Computed values

Na2LaLuO4 [#119] was studied in DFT-PBE (remark: doubtful), where its Poisson's ratio νH in the Hill approximation equals 0.292, its S-wave velocity of the polycrystalline material equals 2.744 km/s and its Debye temperature from elastic constants equals 372.7 K.
Within DFT-PBEsol, ordered Na2Se0.5S2.5 [#8] is found to have a computed VBM–CBM gap of 0.96 eV.
a (0001)-oriented MnFe2 surface [#164] (4.8 Å thick film) was studied in DFT-PBE (remark: doubtful: it includes the strain energy of another functional's geometry), where its surface energy γ equals 2.84 J m⁻².
VHf2NbO8 [#82] was studied in PBE0+D3(BJ)-ATM, where its computed VBM–CBM gap equals 3.42 eV.
Within DFT-PBEsol, C replacing N (next to 4 Hf and 2 Ti) in ordered Hf0.5Ti0.5N [#123] (biaxial ε∥ = +2% on (001), doping level 1/16) is found to have a lattice parameter a of 3.158 Å, a unit-cell edge length c of 4.348 Å, an average nearest-neighbor distance at the 6-coordinate dopant site of 2.196 Å and a lattice volume change on a per-atom basis of 0.230 %.
PdSb2 (palladium diantimonide) [#205] was studied in DFT-PBEsol, where its near-Fermi-level density of states (DOS, window half-width ≈ 0.4 eV) equals 0.326 states/eV per atom.
Within DFT-r2SCAN, a neutral Al-on-Mg antisite in MgAl2S4 [Fd-3m] (28-atom cell) is found to have a mean radial displacement of the defect's first coordination shell (positive outward) of -0.112 Å and a greatest distance moved by any host atom of 0.116 Å.
a (001)-oriented ordered Sc0.6Ga0.4N surface [#12] (14.8 Å thick film) was studied in DFT-PBEsol, where its mean NN distance equals 2.053 Å, its extent of the slab's atomic coordinates along the surface normal equals 13.76 Å and its minimum nearest-neighbour distance equals 1.921 Å.
a (100)-oriented MoGeSi surface [#107] (6.6 Å thick film) was studied in DFT (LDA), where its near-Fermi-level density of states (DOS, window half-width ≈ 0.2 eV) equals 0.789 states/eV per atom.
Within DFT-PBE, NaLaOSe [R3m] (remark: doubtful: the cell is unstable against strain in DFT) is found to have a VRH-averaged elastic modulus E of 57.48 GPa.
Within PBEsol+D3(BJ), ordered In0.5Al0.5GaO3 [#8] (remark: doubtful: it includes the strain energy of another functional's geometry) is found to have an E_form of -2.09 eV per atom.
The (100) surface of Ti3VCN [Imm2] (8.1 Å film) was studied in PET-OMAD-S (machine-learned potential), where its surface energy γ equals 2.17 J m⁻².
Within DFT-HSE06, a (11-20)-oriented ordered Zn0.5Hg0.5S0.5Se0.5 surface [#156] (6.2 Å thick film) is found to have a VBM depth below vacuum of 6.51 eV.
Within PBE+U, a neutral H interstitial in Fe2Se3O9 [#176] (cell size N_atoms = 28) (remark: not the ground state) is found to have a total spin moment ms of the cell of 19 μB and a largest local spin magnetic moment μ_spin of 4.195 μB.
In experiments on SnSe (orthorhombic (GeS-type, Pnma)), the ionisation energy is 4.92 eV ((100) face, XPS secondary cut-off). The (001) surface of rock-salt SnSe [Fm-3m] (12.0 Å film) was studied in BLYP, where its VBM depth below vacuum equals 3.99 eV.
Within PET-OMat-S (machine-learned potential), a freestanding sheet of ordered CrBr1.5Cl1.5 (remark: doubtful: the cell and its end members may not have kept one structure) is found to have a mixing energy relative to isostructural CrBr3 and CrCl3 sheets of 3.128 meV per atom.
Measurements on Co (Fm-3m) find a mean surface energy of 1.95 J/m² (solid at melting point). a (110)-oriented fcc cobalt surface (6.1 Å thick film) was studied in DFT (LDA) (remark: doubtful: it includes the strain energy of another functional's geometry), where its surface energy γ equals 3.92 J m⁻².
Within DFT-PBEsol, Ta replacing Hf in ordered HfGe0.5Si0.5Te [#115] (on 1 of 8 sublattice sites) is found to have a near-Fermi-level density of states (DOS, window half-width ≈ 0.4 eV) of 0.244 states/eV per atom.
Within DFT-PBEsol, CrReO4 [#215] is found to have a B0 of 96 GPa.
Within DFT-PBE, ordered ScTa0.5Nb0.5O4 [#65] is found to have a lattice parameter a of 6.704 Å, a b-axis length of 6.925 Å, a unit-cell edge length c of 6.268 Å, a D_calc of 5.612 g/cc, a mean NN distance of 2.007 Å and a minimum nearest-neighbour distance of 1.965 Å.
A neutral F interstitial in rutile-type silica (O-rich environment, 24 atoms per supercell) was studied in PBEsol+D3(BJ) (remark: doubtful: it includes the strain energy of another functional's geometry), where its formation energy equals 4.89 eV.
Within DFT-PBEsol, a neutral N-on-P antisite in Ga2NP [R3m] (28-atom cell, from the pure elements) is found to have a formation energy of -0.71 eV.
Within DFT-PBEsol, a neutral Hg-on-Te antisite defect (next to 4 Zn) in HgZn2SeTe2 [#156] (cell size N_atoms = 24) is found to have a mean radial displacement of the defect's first coordination shell (positive outward) of 0.046 Å and a greatest distance moved by any host atom of 0.134 Å.
Within DFT-r2SCAN, a thin film exposing the (110) face of LaAu2 (around 8 angstroms thick, outermost gold swapped out for palladium) is found to have a WF of 3.35 eV.